Calculated properties

[optB88-vdW] Ti2W3Si2C7 (space group R3m), under 1.5 GPa: theoretical energy band gap = 0.00 eV
[N12] Cu2HgPbSeTe3 (space group Cm), on the lattice of Cu2HgGeSeTe3: N(E) within ~0.2 eV of EF = 0.167 states/eV per atom
[rVV10] Ga2Sb2Se3Te3 (space group P2/m): ΔEf = -0.20 eV per atom
[r²SCAN+D3(BJ)] iodine azide (space group Cmc21), under 4 GPa: harmonic average of the effective mass of holes over crystal directions = 3.420 m0
[LDA] Nb2CN (space group P-3m1): V/N = 10.6 Å³/atom
[HSE06] CuBSSe (space group Cc), -0.8% isotropic strain within the (100) plane: unit-cell parameter a = 7.330 Å, length of lattice vector b = 7.269 Å, cell parameter along the c axis = 5.770 Å, D_calc = 5.024 g/cm³, average distance from each atom to its closest neighbor = 2.050 Å, shortest Se nearest-neighbour distance = 2.068 Å
[r2SCAN] Bi2O2ClBr, 2D sheet, strained +1% along both in-plane axes: theoretical smallest direct gap = 3.407 eV
[PBEsol] HfAl2BaO6 (space group I-42m): V/N = 10.7 Å³/atom
[PET-MAD-S 1.6+D3(BJ) (machine-learned potential)] Bi2CaO6 (space group P-31m), +0.5% isotropic strain within the (10-10) plane: strain energy Es = 0.321 meV/atom, mean in-plane stress σ∥ (positive = tensile) = 0.685 GPa
[PET-MAD-S 1.6 (machine-learned potential)] Sn4Ir4MgLi (space group Pmm2), under biaxial strain of +1.5% in the (001) plane, other dimensions fixed: strain energy Es = 7.069 meV/atom, mean in-plane stress σ∥ (positive = tensile) = 3.919 GPa
[r2SCAN] ScAl6GaN8 (space group P3m1), +1.2% uniaxial strain along [0001]: unit-cell parameter a = 3.149 Å, cell parameter along the c axis = 20.63 Å, D_calc = 3.641 g/cm³, average distance from each atom to its closest neighbor = 1.914 Å, shortest Sc nearest-neighbour distance = 2.006 Å, maximum first-shell bond length around scandium = 2.173 Å
[r²SCAN+D3(BJ)] C6H5FN2 (space group P-1) (remark: doubtful): harmonic average of the effective mass of holes over crystal directions = 4.388 m0
[WC] TiIn2RbCl6 (space group R3), +1.5% isotropic strain within the (0001) plane: net spin moment = 0.10 μ_B/atom
[HSE06] Mo3NbTi2 (space group R-3m) (remark: without LO-TO splitting): highest phonon wavenumber at q = 0 (without LO–TO splitting) = 361 cm⁻¹
[PET-OMat-S (machine-learned potential)] Sc4Sb3Se (space group Pmm2): bulk modulus = 63 GPa
[HSE06+D3] 1T-hafnium(IV) selenide (space group P-3m1), ε_[1-100] = +4.5%, uniaxial: V/N = 26.3 Å³/atom
[r²SCAN+D3(BJ)] C8H18N2O4 (space group C2/m), under 1.5 GPa: V/N = 7.4 Å³/atom [lab value: C8H18N2O4 (C2/m) at ambient pressure: volume 8.38 Å³/atom (298 K, diffraction)]
[r2SCAN] Fe4CoAl2 (space group R-3m), at 2 GPa: net spin moment = 1.40 μ_B/atom
[PBEsol] Pb2STe (space group I-42d): theoretical smallest direct gap = 0.452 eV
[PET-MAD-S 1.6 (machine-learned potential)] CdZn4Hf6Si (space group Cmmm): G_Hill = 51.20 GPa, polycrystalline Young's modulus (Hill) = 133.3 GPa, VRH Poisson's ratio = 0.301, polycrystalline longitudinal elastic wave velocity vl = 3.991 km/s, transverse elastic wave velocity in the polycrystal = 2.128 km/s, Debye characteristic temperature from elastic data = 269.9 K
[PET-OMAD-S (machine-learned potential)] RhNiCo2W2 (space group C2), +1.6% isotropic strain within the (001) plane: V/N = 12.8 Å³/atom
[rev-vdW-DF2] copper dibromide (space group C2/m): ΔEf = -0.53 eV per atom [lab value: formation enthalpy -141.8 kJ/mol, or -0.4899 eV/atom (298.15 K)]
[PBEsol] Ru2CoCu5 (space group P3m1): V/N = 12.0 Å³/atom
[HSE06] LaVMnP2 (space group I-4m2) (remark: doubtful: it includes the strain energy of another functional's geometry): ΔEf = -1.05 eV per atom